[r2SCAN] ThCr2Si2-type BaZn2As2: volume = 23.0 Å³/atom [lab value: BaZn2As2 (Pnma): volume 23.19 Å³/atom (diffraction)]
[r2SCAN] ScTiN2 (space group P4/nmm): volume = 10.4 Å³/atom
[LDA] Be2C (space group Fm-3m): volume = 6.5 Å³/atom [lab value: volume 6.77 Å³/atom (diffraction)]
[r2SCAN+rVV10] RuSi4P4 (space group P1): volume = 16.7 Å³/atom
[r2SCAN+rVV10] Cl4 In4 Se1 Te3 (space group No. 6): volume = 31.6 Å³/atom
[r2SCAN] BaAu4 (space group I4/mmm): volume = 24.5 Å³/atom
[r2SCAN+rVV10] H6 In1 Ir1 Rb2 (space group No. 225): volume = 14.5 Å³/atom
[r2SCAN] Hg3 Na1 (space group No. 194): volume = 24.4 Å³/atom
[r2SCAN+rVV10] Br6 Ca2 Pb4 Se3 (space group No. 164): volume = 31.6 Å³/atom
[r2SCAN] Li2MgIrGe (space group R3m): volume = 14.6 Å³/atom
[rev-vdW-DF2] Br5 Hf2 Se1 (space group No. 38): volume = 30.3 Å³/atom
[r2SCAN] Al1 O4 Ti1 Tl1 (space group No. 44): volume = 17.0 Å³/atom
[r2SCAN] Hf1 N1 O1 Sc1 (space group No. 123): volume = 11.3 Å³/atom
[r2SCAN] Ag1 Bi1 S2 (space group No. 166): volume = 22.3 Å³/atom [lab value: Ag1 Bi1 S2 (P-3m1): volume 22.79 Å³/atom (diffraction)]
[r2SCAN] F2 O3 Sc1 Ta1 (space group No. 15): volume = 13.2 Å³/atom
[HSE06] As1 Be1 K1 (space group No. 12): volume = 24.7 Å³/atom